{"formula": "MnBi2Te4", "sg": "R-3m", "experiment": "a = 4.331, c = 40.915 Å (powder X-ray diffraction refinement)", "xc": "PBE+D3(BJ)", "unit-cell parameter a [angstrom]": 4.279, "unit-cell edge length c [angstrom]": 40.39, "mass per unit volume [g cm⁻³]": 7.647, "mean nearest-neighbour distance [angstrom]": 2.974, "mean spacing of neighbouring layers [angstrom]": 13.46}
{"formula": "GeSi2O6", "sg": "C2", "case": "N substituting for O (site 3 of 3), 4.17% N", "xc": "DFT (PBE)", "unit-cell parameter a [angstrom]": 8.819, "unit-cell parameter b [angstrom]": 5.015, "unit-cell edge length c [angstrom]": 5.580, "average nearest-neighbor distance at the 2-coordinate dopant site [angstrom]": 1.780, "ΔV_atom/V_atom [%]": 0.578}
{"formula": "orthorhombic PtSi", "sg": "Pnma", "experiment": "a = 5.61, b = 3.6, c = 5.95 Å (powder, X-ray diffraction, on the paper's own axes), density 12.394 g/cm³ (MnP type, X-ray density)", "xc": "DFT (PBEsol)", "unit-cell parameter a [angstrom]": 5.585, "unit-cell parameter b [angstrom]": 3.607, "unit-cell edge length c [angstrom]": 5.913, "mass per unit volume [g cm⁻³]": 12.44, "mean nearest-neighbour distance [angstrom]": 2.421, "shortest nearest-neighbor distance [angstrom]": 2.421}
{"formula": "NbTi3Si4", "sg": "Pmmm", "xc": "DFT (LDA)", "unit-cell parameter a [angstrom]": 3.523, "unit-cell parameter b [angstrom]": 4.261, "unit-cell edge length c [angstrom]": 7.536}
{"formula": "TaNb5C2N4", "sg": "P1", "xc": "DFT (PBEsol)", "unit-cell parameter a [angstrom]": 2.994, "unit-cell parameter b [angstrom]": 5.454, "unit-cell edge length c [angstrom]": 7.920}
{"formula": "rocksalt InN", "case": "substitutional C impurity at the N site, substitution level 1/16", "xc": "DFT (r2SCAN)", "unit-cell parameter a [angstrom]": 4.672, "average nearest-neighbor distance at the 6-coordinate dopant site [angstrom]": 2.332, "ΔV_atom/V_atom [%]": 0.636}
{"formula": "rhombohedral ScAlO₃", "sg": "R3c", "case": "substitutional Ge impurity at the Al site, substitution level 1/8", "xc": "DFT (r2SCAN)", "unit-cell parameter a [angstrom]": 5.109, "unit-cell edge length c [angstrom]": 13.32, "average nearest-neighbor distance at the 6-coordinate dopant site [angstrom]": 2.054, "ΔV_atom/V_atom [%]": 2.734}
{"formula": "monoclinic Sb₄S₃Se₃", "sg": "Pm", "case": "substitutional Cl impurity at the S site (site 5 of 6), substitution level 1/12", "xc": "PBE+D3(BJ)", "unit-cell parameter a [angstrom]": 11.14, "unit-cell parameter b [angstrom]": 3.935, "unit-cell edge length c [angstrom]": 11.47, "average nearest-neighbor distance at the 3-coordinate dopant site [angstrom]": 2.872, "ΔV_atom/V_atom [%]": 0.332}
{"formula": "monoclinic W₃MoTe₈", "sg": "Pm", "xc": "PBE+D3(BJ)", "unit-cell parameter a [angstrom]": 6.275, "unit-cell parameter b [angstrom]": 3.480, "unit-cell edge length c [angstrom]": 13.40, "lattice parameter β (conventional cell) [°]": 90.29}
{"formula": "Sb4S3Te3", "sg": "Cm", "xc": "DFT (PBEsol)", "unit-cell parameter a [angstrom]": 19.82, "unit-cell parameter b [angstrom]": 4.076, "unit-cell edge length c [angstrom]": 6.981, "mass per unit volume [g cm⁻³]": 5.768, "mean nearest-neighbour distance [angstrom]": 2.752, "lattice parameter β (conventional cell) [°]": 99.58}
{"formula": "monoclinic TaNb₂AsP₂", "sg": "Cm", "case": "substitutional S impurity at the P site (site 3 of 4), substitution level 1/12", "xc": "DFT (PBE)", "unit-cell parameter a [angstrom]": 12.05, "unit-cell parameter b [angstrom]": 3.381, "unit-cell edge length c [angstrom]": 10.13, "average nearest-neighbor distance at the 6-coordinate dopant site [angstrom]": 2.561, "ΔV_atom/V_atom [%]": -0.179}
{"formula": "vacancy-ordered double perovskite Cs₂SnI₆", "experiment": "a = 11.642 Å (cubic K2PtCl6 type, 300 K, powder XRD)", "xc": "DFT (PBEsol)", "unit-cell parameter a [angstrom]": 11.55, "mass per unit volume [g cm⁻³]": 4.941, "mean nearest-neighbour distance [angstrom]": 3.141, "shortest nearest-neighbor distance [angstrom]": 2.871}
{"formula": "trigonal MgCdTe₂", "sg": "P3m1", "xc": "DFT (PBE)", "unit-cell parameter a [angstrom]": 4.643, "unit-cell edge length c [angstrom]": 7.577, "mass per unit volume [g cm⁻³]": 4.600, "mean nearest-neighbour distance [angstrom]": 2.833, "shortest nearest-neighbor distance [angstrom]": 2.823}
{"formula": "K2NiF6", "sg": "Fm-3m", "experiment": "a = 8.11 Å (cubic)", "xc": "DFT (r2SCAN)", "unit-cell parameter a [angstrom]": 8.017, "mass per unit volume [g cm⁻³]": 3.234, "mean nearest-neighbour distance [angstrom]": 2.019, "K–neighbour distance averaged over the 12 closest atoms [angstrom]": 2.843}
{"formula": "Mo4S3Se3Te2", "sg": "Pm", "xc": "PBE+D3(BJ)", "unit-cell parameter a [angstrom]": 5.668, "unit-cell parameter b [angstrom]": 3.282, "unit-cell edge length c [angstrom]": 12.77}
{"formula": "orthorhombic La₃Si₂N₃O₄", "sg": "Immm", "case": "substitutional F impurity at the O site (next to 5 La and 1 Si), with 12.5% fluorine", "xc": "DFT (PBE)", "unit-cell parameter a [angstrom]": 3.587, "unit-cell parameter b [angstrom]": 3.808, "unit-cell edge length c [angstrom]": 21.62, "average nearest-neighbor distance at the 6-coordinate dopant site [angstrom]": 2.679, "ΔV_atom/V_atom [%]": 2.082}
{"formula": "cubic CsHg₂", "sg": "Fd3̄m", "case": "substitutional Rb impurity at the Cs site, substitution level 1/8", "xc": "DFT (r2SCAN)", "unit-cell parameter a [angstrom]": 9.498, "average nearest-neighbor distance at the 16-coordinate dopant site [angstrom]": 3.921, "ΔV_atom/V_atom [%]": -1.052}
{"formula": "ScGaN2", "sg": "R-3m", "case": "Ge substituting for Ga, 1 in 7", "xc": "DFT (PBE)", "unit-cell parameter a [angstrom]": 3.126, "unit-cell edge length c [angstrom]": 15.07, "average nearest-neighbor distance at the 6-coordinate dopant site [angstrom]": 2.110, "ΔV_atom/V_atom [%]": -0.249}
{"formula": "monoclinic Ba₂LaNbO₆", "sg": "C2/m", "case": "substitutional Sc impurity at the La site, substitution level 1/4", "xc": "DFT (PBEsol)", "unit-cell parameter a [angstrom]": 10.41, "unit-cell parameter b [angstrom]": 5.992, "unit-cell edge length c [angstrom]": 6.040, "average nearest-neighbor distance at the 6-coordinate dopant site [angstrom]": 2.157, "ΔV_atom/V_atom [%]": -2.522}
{"formula": "monoclinic HfPtS₄", "sg": "P2/m", "xc": "rev-vdW-DF2", "unit-cell parameter a [angstrom]": 5.739, "unit-cell parameter b [angstrom]": 3.603, "unit-cell edge length c [angstrom]": 5.895, "mass per unit volume [g cm⁻³]": 6.840, "lattice parameter β (conventional cell) [°]": 92.09}
{"formula": "orthorhombic ZnTiO₃", "sg": "Pna2₁", "case": "substitutional Al impurity at the Ti site, substitution level 1/8", "xc": "DFT (PBE)", "unit-cell parameter a [angstrom]": 5.290, "unit-cell parameter b [angstrom]": 5.080, "unit-cell edge length c [angstrom]": 7.617, "average nearest-neighbor distance at the 6-coordinate dopant site [angstrom]": 1.953, "ΔV_atom/V_atom [%]": -1.945}
{"formula": "GaPO4", "sg": "I-4", "experiment": "GaPO4 (α-quartz homeotype, P3121): density 3.57 g/cm³ (single crystal, 298 K)", "xc": "DFT (PBEsol)", "unit-cell parameter a [angstrom]": 4.934, "unit-cell edge length c [angstrom]": 7.428, "mass per unit volume [g cm⁻³]": 3.025, "mean nearest-neighbour distance [angstrom]": 1.589, "shortest nearest-neighbor distance [angstrom]": 1.542}
{"formula": "monoclinic Hf₃ZrTi₂N₆", "sg": "C2/m", "xc": "DFT (r2SCAN)", "unit-cell parameter a [angstrom]": 9.952, "unit-cell parameter b [angstrom]": 4.458, "unit-cell edge length c [angstrom]": 6.286, "mass per unit volume [g cm⁻³]": 10.12, "mean nearest-neighbour distance [angstrom]": 2.176, "lattice parameter β (conventional cell) [°]": 108.3}
{"formula": "GeSi4C", "sg": "P3m1", "xc": "DFT (PBEsol)", "unit-cell parameter a [angstrom]": 3.604, "unit-cell edge length c [angstrom]": 9.032}